Simulation summary

YSc$_{2}$AlN$_{4}$ (space group No. 8), 46% unlike-species pairs, Cm ordering by PET-OMAD-S (machine-learned potential) -> relative energy vs. the Cm ordering with 54% heteroatomic pairs 24.46 meV/atom
MgZnS2 (space group P-4m2) by LDA -> min. optical phonon freq. at Γ (imag. as negative) 101.8 cm^-1, mean clamped-ion dielectric constant 5.122, long-wavelength index of refraction (isotropic average) 2.263, signed birefringence (n$_{ε}$ − n$_{ω}$) -0.033
In$_{3}$AlNSb$_{3}$ (space group No. 25), (001) plane strained biaxially by -0.5% by PET-OMat-S (machine-learned potential) -> strain energy E$_{s}$ 0.278 meV/atom, average in-plane normal stress (+ tensile, − compressive) -0.309 GPa
Sr$_{2}$RuNbO$_{6}$ (space group No. 123) by PBE (remark: doubtful: it includes the strain energy of another functional's geometry) -> E$_{f}$ -2.52 eV atom⁻¹
TaTiSi$_{2}$ (space group No. 65), (010) plane strained biaxially by -0.8% by PET-OMAD-S (machine-learned potential) -> min. optical phonon freq. at Γ (imag. as negative) -67.17 cm^-1
In$_{2}$AlAs$_{2}$Sb (space group No. 44), (010) plane strained biaxially by -2.4% by mBJ -> calculated band gap 0.66 eV
PbMg$_{2}$SeTe$_{2}$ (space group No. 44) by r2SCAN -> length of lattice vector a 4.498 Å, length of lattice vector b 4.714 Å, c 20.01 Å, density 4.617 g cm⁻³, nearest-neighbor distance averaged over all atoms 2.761 Å, minimum first-shell distance around Te 2.779 Å
α-cristobalite silica (space group No. 92) by Tersoff (force field) -> average volume per atom 15.3 Å³/atom [measured: volume = 14.27 Å³/atom (296 K, diffraction)]
Hf$_{2}$AlTiC$_{4}$ (space group No. 47), -0.5% uniaxial deformation along [100] by PET-OMAD-S (machine-learned potential) -> strain energy E$_{s}$ 0.339 meV/atom, σ$_{uniaxial}$ (tensile > 0) -1.919 GPa
platinum ditelluride (PtTe$_{2}$) (space group No. 164), under 1.5 GPa pressure by PBE+D3(BJ) -> length of lattice vector a 4.039 Å, c 5.011 Å, density 10.56 g cm⁻³, nearest-neighbor distance averaged over all atoms 2.696 Å, minimum first-shell distance around Te 2.696 Å, longest center-to-vertex distance in the Te coordination polyhedron 2.696 Å [measured: PtTe2 (CdI2 type (C6), P-3m1) at ambient pressure: a = 4.01, c = 5.2 Å; PtTe2 (moncheite, P-3m1) at ambient pressure: density = 10.16 g/cm³]
HfTi$_{2}$IrSi$_{4}$ (space group No. 6), (001) in-plane biaxial strain of +2.4%, no out-of-plane cell relaxation by r2SCAN (remark: doubtful) -> strain energy E$_{s}$ 19.76 meV/atom
Li2AuP (space group Cmcm) by PBE+D3 (remark: without LO-TO splitting) -> highest optical phonon frequency at Γ 466 cm^-1
Li$_{2}$HOCl (space group No. 62) by SevenNet-l3i5 (machine-learned potential) -> average volume per atom 15.3 Å³/atom
PdCoNi (space group No. 107) by PBEsol -> average volume per atom 12.0 Å³/atom
Si$_{5}$C$_{4}$Ge (space group No. 160) by PBEsol -> length of lattice vector a 3.053 Å, c 44.45 Å, density 3.624 g cm⁻³, nearest-neighbor distance averaged over all atoms 1.939 Å
Ni$_{3}$GaC (space group No. 221) by PBEsol -> average volume per atom 10.4 Å³/atom
Rb2PbSnIBr5 (space group Pmmm) by vdW-DF-C09 -> hole eff. mass (directional harmonic avg.) 0.077 m_0
Zn2SnSiO6 (space group R3), +2% biaxial strain in the (11-20) plane by r2SCAN -> average volume per atom 10.1 Å³/atom
cubic Sr2NiWO6 (space group Fm-3m) by PBEsol (remark: doubtful) -> hole eff. mass (directional harmonic avg.) 0.696 m_0
Fe$_{2}$CoPd (space group No. 99) by PBE -> DOS within ~0.4 eV of E$_{F}$ 0.765 states/eV per atom, spin polarization ratio near the Fermi energy -57.91 %, largest atomic spin magnetic moment 2.957 μ_B
YSc$_{4}$InN$_{6}$ (space group No. 8), -4.5% uniaxial deformation along [010] by r2SCAN -> length of lattice vector a 10.42 Å, length of lattice vector b 4.405 Å, c 6.609 Å, density 5.400 g cm⁻³, nearest-neighbor distance averaged over all atoms 2.201 Å, minimum first-shell distance around N 2.186 Å
Na$_{3}$GaO$_{3}$ (space group No. 12) by MACE-MPA-0+D3(BJ) (machine-learned potential) -> E$_{f}$ -1.83 eV atom⁻¹
SnGe$_{2}$Si$_{3}$N$_{8}$ (space group No. 5) by r2SCAN (remark: doubtful) -> hole eff. mass (directional harmonic avg.) 1.399 m_0
BaGa$_{2}$H$_{2}$ (space group No. 164) by r2SCAN -> length of lattice vector a 4.514 Å, c 4.958 Å, density 5.292 g cm⁻³, minimum first-shell distance around Ba 2.685 Å, longest center-to-vertex distance in the Ba coordination polyhedron 2.685 Å [measured: a = 4.529, c = 4.899 Å (diffraction)]